Computed values

GGA-PBE gives GeO2 in C2/c a volume per atom of 16.6 Å³ per atom. In the lab, GeO2 (P42/mnm) shows a volume of 9.21 Å³/atom (diffraction). GGA-PBE predicts that W5MoN6 in P-6m2 (at 10 GPa) has a volume per atom of 10.1 Å³ per atom. r²SCAN gives SrMg2Bi2 in P-3m1 a volume per atom of 32.0 Å³ per atom. GGA-PBEsol predicts that LaPd2Ge2 in I4/mmm has a volume per atom of 19.0 Å³ per atom. r²SCAN predicts that AlNbO4 in P-4m2 has a volume per atom of 9.8 Å³ per atom. GGA-PBEsol predicts that Sc2V2PtCu in P4/mmm has a volume per atom of 16.0 Å³ per atom. r²SCAN gives MgZn5S6 in Cm a volume per atom of 20.1 Å³ per atom. LDA gives InGa4AlSb6 in Cm a volume per atom of 28.8 Å³ per atom. WC predicts that CsGaOSe in Pmm2 has a volume per atom of 25.3 Å³ per atom. GGA-PBE predicts that SnSi3CGe3 in Cm has a volume per atom of 20.3 Å³ per atom. GGA-PBE gives ordered Hg0.5Zn0.5O in P3m1 a volume per atom of 15.0 Å³ per atom. r²SCAN gives CuAu-ordered CuInS2 in P-4m2 (+1% uniaxial strain along [100]) a volume per atom of 21.3 Å³ per atom. Experiment gives unstrained CuInS2 (I-42d) a volume of 21.20 Å³/atom (diffraction). GGA-PBEsol gives Ca2Ge in Pnma (-0.5% biaxial strain in the (001) plane) a volume per atom of 26.8 Å³ per atom. When unstrained Ca2Ge (P63mc) is measured, the volume is 31.39 Å³/atom (diffraction). rigid-ion Morse (force field) predicts that ordered Mg0.375Zn0.625O in Pm (+1% uniaxial strain along [001]) has a volume per atom of 11.8 Å³ per atom. LDA gives LiLaSn2O6 in Pmm2 a volume per atom of 13.0 Å³ per atom. SevenNet-l3i5 (machine-learned potential) predicts that CoNi2Si6 in I4/mmm (+1% biaxial strain in the (110) plane) has a volume per atom of 13.2 Å³ per atom. Stillinger-Weber (force field) gives HgZnS2 in P63mc (at 4.5 GPa) a volume per atom of 21.3 Å³ per atom. GGA-PBEsol gives PtSn4 in Ccce (+0.75% biaxial strain in the (001) plane) a volume per atom of 25.0 Å³ per atom. As measured, unstrained PtSn4 (Ccce) has a volume of 23.39 Å³/atom (diffraction). GGA-PBEsol predicts that Sr2BiNbO6 in I4/m has a volume per atom of 14.6 Å³ per atom. GGA-PBE predicts that ordered Ga0.25Al0.75N in Pm has a volume per atom of 10.9 Å³ per atom. GGA-PBEsol predicts that Cu3S2Se in P-6m2 (-1.5% biaxial strain in the (0001) plane) has a volume per atom of 16.9 Å³ per atom. LDA+U predicts that CoCl2 in P-3m1 has a volume per atom of 19.2 Å³ per atom. As measured, CoCl2 (R-3m) has a volume of 21.09 Å³/atom (diffraction). PET-OMAD-S (machine-learned potential) predicts that In3Ga2As2Sb3 in R3m has a volume per atom of 29.8 Å³ per atom. GGA-PBE gives Mg3Cd3Mn2O8 in Pmm2 (remark: not the ground state) a volume per atom of 11.6 Å³ per atom.